[PBE+rVV10L] tetragonal HfSnSe4 (space group P4/mmm): volume = 24.8 Å³ per atom
[DFT-PBEsol] trigonal AlBNP (space group P3m1), (0001) plane strained biaxially by -3%, remaining dimensions unchanged: electron effective mass = 0.40 electron masses
[PET-OMat-S (machine-learned potential)] TiNbN2 (space group I41/amd): formation energy = -1.35 eV per atom
[PBE+D3(BJ)] hexagonal WMoSe4 (space group P-6m2), +2.25% biaxial strain parallel to (0001): lattice constant a = 3.350 Å, lattice constant c = 12.63 Å, density = 8.057 g/cm³, mean distance to the nearest neighbour = 2.545 Å, shortest distance from W to its first shell of neighbours = 2.548 Å, longest distance from W to its first shell of neighbours = 2.548 Å
[LDA (VWN)] orthorhombic HfNb5N6 (space group Cmmm): density of states within about 0.4 eV of the Fermi level = 0.444 states/eV per atom
[DFT (LDA)] orthorhombic Hf2ZrNbO8 (space group Amm2), +1.5% [001]/[010] shear strain: energy relative to the unstrained cell = 0.335 meV/atom, shear stress = 0.686 GPa
[DFT-r2SCAN] monoclinic W2Mo3 (space group C2/m): shortest distance from Mo to its first shell of neighbours = 2.735 Å, longest distance from Mo to its first shell of neighbours = 2.742 Å
[revPBE] monoclinic ZrTa2C3 (space group C2/m), +1.5% biaxial strain parallel to (001): density of states within about 0.4 eV of the Fermi level = 0.296 states/eV per atom
[DFT-PBEsol] rhombohedral Ga5As4Sb (space group R3m), under uniaxial strain of -1.2% in the [0001] direction: energy relative to the unstrained cell = 1.397 meV/atom, uniaxial stress, positive in tension = -1.470 GPa
[DFT-r2SCAN] WGeSn (space group C2/m): density = 12.01 g/cm³, mean distance to the nearest neighbour = 2.736 Å, lattice constant a = 9.322 Å, lattice constant b = 3.436 Å, lattice constant c = 6.987 Å, β of the conventional cell = 112.0 °
[GFN1-xTB (tight binding)] In2Ga2Al3P7 (space group I-4m2), -3% uniaxial strain along [001]: energy relative to the unstrained cell = 3.626 meV/atom, uniaxial stress, positive in tension = -1.641 GPa
[DFT (LDA)] orthorhombic TiSi (titanium monosilicide) (space group Cmmm), under uniaxial strain of -1% in the [100] direction: density of states within about 0.2 eV of the Fermi level = 0.530 states/eV per atom, energy relative to the unstrained cell = 0.731 meV/atom, uniaxial stress, positive in tension = -1.367 GPa
[DFT-PBEsol] trigonal Sc2InN3 (space group P-3m1): formation energy = -1.32 eV per atom
[DFT-PBE] monoclinic Ti4Si3Ge (space group P2/m): volume = 15.1 Å³ per atom
[PBE0@PBE] trigonal CdZnSSe (space group P3m1): computed smallest direct gap = 2.290 eV; vs experiment: Cd0.5Zn0.5S0.5Se0.5 (wurtzite, P63mc): band gap = 2.45 eV (film, 300 K, optical transmission)
[PET-OMat-S (machine-learned potential)] tetragonal K2TaNbO6 (space group P4mm): volume = 13.4 Å³ per atom
[MACE-MPA-0 (machine-learned potential)] monoclinic Sn2CSi (space group P21/m): lowest optical phonon at the zone centre (negative if imaginary) = 51.84 cm⁻¹
[PET-OMat-S (machine-learned potential)] monoclinic Ge2Sc2Te5 (space group Cm): formation energy = -0.68 eV per atom
[DFT-PBE] orthorhombic Sn2GeSi5 (space group Cmm2): volume = 24.4 Å³ per atom
[WC] tetragonal Bi2TiAlO6 (space group P4/mmm) (remark: doubtful: it includes the strain energy of another functional's geometry): formation energy = -2.07 eV per atom
[HSE06@PBE] monoclinic Sn2OF2 (space group C2/m): computed smallest direct gap = 3.203 eV
[r2SCAN+rVV10] orthorhombic Ge2SSe (space group Amm2): volume = 21.4 Å³ per atom
[vdW-DF-C09] tetragonal CrTaO4 (chromium tantalate) (space group I41md): magnetic moment = 0.50 μB per atom
[DFT-PBEsol] 4H-silicon carbide (space group P63mc), initial space group P63mc: elastic constant C33 = 545.7 GPa, elastic constant C44 = 157.0 GPa; vs experiment: C33 = 565 GPa (hexagonal (4H, 6H), single crystal, one value given for both 4H and 6H), C44 = 169 GPa (hexagonal (4H, 6H), single crystal, one value given for both 4H and 6H)
[DFT-PBE] low quartz (silica), (0001) plane strained biaxially by +1.6%, remaining dimensions unchanged: static dielectric constant = 4.5; vs experiment: unstrained SiO2 (α-quartz, P3121): static permittivity = 4.6 (single crystal)
[PBE+U] monoclinic Ba2CoGa3O8 (space group P21): lattice constant a = 5.471 Å, lattice constant b = 9.325 Å, lattice constant c = 8.944 Å, β of the conventional cell = 92.60 °
[DFT-PBEsol] Li2HfO3 (space group C2/c): computed smallest direct gap = 4.385 eV
[DFT-PBE] T′-Pr2CuO4 (space group I4/mmm), +1.6% biaxial strain in the (001) plane: lattice constant a = 4.034 Å, lattice constant c = 11.82 Å, density = 7.066 g/cm³, mean distance to the nearest neighbour = 2.213 Å, shortest distance from Cu to its first shell of neighbours = 2.017 Å, longest distance from Cu to its first shell of neighbours = 2.017 Å; vs experiment: unstrained Pr2CuO4 (tetragonal, I4/mmm): a = 3.95, c = 12.17 Å
[PET-MAD-S 1.6+D3(BJ) (machine-learned potential)] rhombohedral barium titanate: volume = 12.9 Å³ per atom; vs experiment: volume = 12.83 Å³/atom (diffraction)
[DFT-PBEsol] orthorhombic La2PdNiGa4 (space group Amm2), under uniaxial strain of +1% in the [010] direction: computed band gap = 0.00 eV
[PET-MAD-S 1.6 (machine-learned potential)] rutile germanium dioxide (space group P42/mnm), pressurized to 3 GPa: volume = 9.2 Å³ per atom; vs experiment: GeO2 (P42/mnm) at ambient pressure: volume = 9.26 Å³/atom (diffraction)
[DFT-HSE06] orthorhombic GeSi7 (space group Amm2), under uniaxial strain of +1% in the [001] direction: computed smallest direct gap = 1.360 eV